Computed values

Crystal & Space group & Case & expt. & Method & Remark & Result \\
\hline
tetragonal RbAuS$_{2}$ & P4/mbm, tetragonal & - & - & r²SCAN+rVV10 & - & volume 26 Å³ per atom \\
trigonal NaAg$_{2}$HS$_{2}$ & P3m1, trigonal & - & - & r²SCAN & - & calculated band gap 0.7 eV \\
half-Heusler TiIrSb & F-43m & - & - & r²SCAN & - & density-of-states mass of the electrons 1.46 mₑ; electron mass in the lightest direction 0.71 mₑ; electron mass in the heaviest direction 0.71 mₑ; electrons' distance to the next band at their edge 0.61 eV; density-of-states mass of the holes 3.29 mₑ; hole mass in the lightest direction 0.92 mₑ \\
rhombohedral RuCu$_{4}$Al$_{7}$ & R-3m, rhombohedral & - & - & r²SCAN & - & volume 14 Å³ per atom \\
monoclinic In$_{3}$Te$_{4}$Cl & Cm, monoclinic & start: r²SCAN & - & GW (G0W0 from r²SCAN) & - & calculated band gap 1.5 eV \\
Tl2MgSe2 & P-4m2 & - & - & r²SCAN+rVV10 & - & density 7.02 g/cm³; energy above competing phases 77 meV/atom; cohesive energy 3.15 eV/atom \\
3R-CuAlO$_{2}$ & - & temperature: 300 & thermal conductivity 3.5 W/(m K) (delafossite, 298 K, bulk material) & Boltzmann equation in r²SCAN & - & mean lattice thermal conductivity at 300 K by the Boltzmann equation in r2SCAN 61.52 W/(m K) \\
orthorhombic PtCu$_{4}$Zn$_{2}$ & Immm, orthorhombic & wavelength: 800, thickness: 10 & - & GGA-PBEsol & - & yellowness b* 8; chroma C* 8; share of sunlight that a flat surface absorbs 25 %; transmittance of daylight through a film 10 nm thick 36 %; width of the hyperbolic range of photon energy 0.00 eV; contrast of the reflectance between polarisations at 800 nm 10 points \\
monoclinic Ba$_{2}$Ca$_{2}$Ni$_{3}$C$_{5}$ & C2/m, monoclinic & - & - & r²SCAN & - & magnetic moment 0.0 μB per atom \\
tetragonal BaSrTiO$_{4}$ & I4mm, tetragonal & - & - & DD-r²SCANH with spin-orbit coupling & - & excess of the least direct gap over the band gap by DD-r2SCANH 0.13 eV \\
Ca3PdO4 & C2/m & - & - & r²SCAN+rVV10 & - & volume 13 Å³ per atom \\
monoclinic Ag$_{2}$TeO$_{3}$ & P2$_{1}$/c, monoclinic & compare: mixture & - & LDA against the same mixture & - & energy in LDA above the mixture of its competing phases 89 meV per atom \\
SrIrGe3 & I4mm & - & - & r²SCAN & - & volume 20 Å³ per atom \\
cubic Rb$_{2}$LiAlF$_{6}$ & Fm-3m, cubic & - & - & GGA-PBEsol & - & density 4.03 g/cm³ \\
tetragonal TlPb$_{2}$Se$_{2}$Cl & I4/mmm, tetragonal & - & - & r²SCAN & - & formation energy -0.8 eV per atom \\
rhombohedral PbGeSe$_{2}$ & R3m, rhombohedral & - & - & r²SCAN+rVV10 & - & lowest optical vibration -10 cm⁻¹; highest vibration at Γ, with the longitudinal shift 177 cm⁻¹ \\
tetragonal LiPd$_{2}$CuH & P4/mmm, tetragonal & - & - & r²SCAN & - & magnetic moment 0.0 μB per atom \\
cubic Fr$_{2}$Pb$_{2}$O$_{3}$ & I2$_{1}$3, cubic & - & - & r²SCAN+rVV10 & - & calculated least direct gap 2.02 eV \\
rhombohedral In$_{2}$TeSe & R3m, rhombohedral & - & - & r²SCAN & - & volume 34 Å³ per atom \\
monoclinic TlSbS$_{2}$ & P2$_{1}$/m, monoclinic & - & TlSbS2 (P-1): smallest direct gap 1.69 eV (300 K, reflectivity); TlSbS2 (weissbergite, P-1): density 5.79 g/cm³ & HSE & - & calculated least direct gap 1.70 eV; density 5.96 g/cm³; energy above competing phases 27 meV/atom \\
hexagonal K$_{2}$Mo$_{3}$As$_{3}$ & P-6m2, hexagonal & - & - & r²SCAN+rVV10 & - & volume 24 Å³ per atom \\
cubic OsTeS & P2$_{1}$3, cubic & - & - & r²SCAN & - & electronic permittivity 15.31; lowest optical vibration at Γ 112 cm⁻¹; highest vibration at Γ, with the longitudinal shift 355 cm⁻¹ \\
rhombohedral CdSnTeO$_{6}$ & R3, rhombohedral & - & - & a calculation of effective masses (r²SCAN on HSE06's structure, without spin-orbit coupling) & - & mean hole mass 8.34 mₑ; density-of-states mass of the electrons 0.31 mₑ; electron mass in the lightest direction 0.30 mₑ; electron mass in the heaviest direction 0.34 mₑ; electrons' distance to the next band at their edge 4.23 eV; density-of-states mass of the holes 19.72 mₑ \\
3R-MoSe$_{2}$ & - & - & MoSe2 (bilayer, P63/mmc): highest zone-centre phonon 354 cm⁻¹ (few layers, 2 layers, 4 K, near-resonant Raman) & r²SCAN+rVV10 & without LO-TO splitting & highest zone-center phonon 352 cm⁻¹ \\